With rVV10+SOC, we obtain for Zr₃S₂Se₄ (space group #164) (biaxially strained by -2% in the (0001) plane) a minimum optical phonon frequency ω_min at the Γ point (imaginary modes negative) of 21.96 cm⁻¹.
With r2SCAN+SOC, we obtain for NaZnSeH (space group R-3m) (+1.5% biaxial strain in the (11-20) plane) a volume of 18.7 Å^3/atom.
With DFT (LDA), we obtain for Hf₂NS (space group #194) a N(E) within ~0.2 eV of E_F of 0.387 states/eV per atom.
With hybrid DFT (HSE06), we obtain for Ca₈SnGeP₂ (space group #139) (P = 2 GPa) a calculated band gap of 0.00 eV.
With DFT-PBEsol, we obtain for ScZrZnCd (space group #139) a N(E) within ~0.2 eV of E_F of 0.988 states/eV per atom, a Voigt–Reuss–Hill shear modulus of 35.43 GPa, an E_Hill of 94.35 GPa, a C11 of 150.9 GPa, a C12 of 40.54 GPa and a C13 of 86.20 GPa.
With hybrid DFT (HSE06), we obtain for KRb2Cu3As2 (space group R-3m) a volume of 27.5 Å^3/atom.
With DFT-PBEsol, we obtain for CsNaMg₂P₂ (space group #99) a C13 of 12.91 GPa, a C33 of 26.58 GPa, a C44 of 5.87 GPa, a polycrystalline Poisson's ratio ν (Hill average) of 0.263, a v_L (polycrystal) of 3.831 km/s and a shear sound speed (polycrystalline) of 2.172 km/s.
With DFT-PBEsol, we obtain for Mg₂ZnHg₃Se₃Te₃ (space group #8) (remark: doubtful: the gap is so narrow that the bands may be crossed or inverted) a calculated smallest valence-to-conduction band gap at the same k-point of 0.019 eV.
With DFT (LDA), we obtain for Cd₂Si₂PSbAs₂ (space group #5) a volume of 23.6 Å^3/atom.
Calculations on Ag3As (space group Pmmn) with DFT-PBEsol yield an E_f of 0.08 eV atom⁻¹.
Calculations on MgB₂GeN₄ (space group #121) (ε_[100] = +2.4%, uniaxial) with MACE-MPA-0 (machine-learned potential) yield a volume of 8.7 Å^3/atom.
With vdW-DF3-opt2, we obtain for CaMg₂Bi₂ (space group #164) (biaxially strained by -1.5% in the (0001) plane) a volume of 29.1 Å^3/atom. Experiment gives unstrained CaMg2Bi2 (P-3m1) a volume of 29.57 Å³/atom (173 K, diffraction).